Simulation summary

r²SCAN gives TiCrP (P-62m, no. 189) a mean atomic volume of 12.7 Å³/atom. Experiment gives it a volume of 12.96 Å³/atom (diffraction).

HSE06 gives YBO2Se (Cmc21, no. 36) a calculated minimum vertical gap between the valence and conduction bands of 3.84 eV.

r²SCAN, averaged at 300 K predicts that B2SeS (P3m1) has an avg. m_h* of 0.75 m_e.

PBE gives CaCuH3 (Pm-3m, no. 221) a net magnetic moment μ of 0.00 μB/atom.

r²SCAN gives LaBe2Al (R3m) a volumetric mass density of 4.15 g/cm3, a formation energy with respect to competing phases of 178 meV/atom, an energy of cohesion of 3.90 eV/atom and an electronic density of states at the Fermi level N(E_F) of 0.46 per eV per atom.

r²SCAN+rVV10 predicts that Na2GeSeCl2 (P21/m, no. 11) has a net magnetic moment μ of 0.00 μB/atom.

r²SCAN+rVV10 gives Sr2LaN2 (P-3m1, no. 164) a volumetric mass density of 4.59 g/cm3, a formation energy with respect to competing phases of 6 meV/atom, an energy of cohesion of 4.60 eV/atom and an electronic density of states at the Fermi level N(E_F) of 0.17 per eV per atom.

HISS predicts that ZnBr2 (I-42d, no. 122) has a band gap calculated with HISS of 5.19 eV and a calculated HISS minimum direct gap minus fundamental gap of 0.00 eV.

r²SCAN+rVV10 gives H4BN (Amm2) a calculated VBM–CBM gap of 5.26 eV.

r²SCAN predicts that RbTaMoO6 (P41, no. 76) has a mean atomic volume of 15.7 Å³/atom.

r²SCAN gives K2NbSbO6 (I4/mmm, no. 139) (remark: without LO-TO splitting) a highest phonon wavenumber at q = 0 (without LO–TO splitting) of 864 1/cm.

r²SCAN+rVV10 gives Cs3KAu4 (Im-3m, no. 229) a volumetric mass density of 7.24 g/cm3, a formation energy with respect to competing phases of 35 meV/atom and an energy of cohesion of 2.59 eV/atom.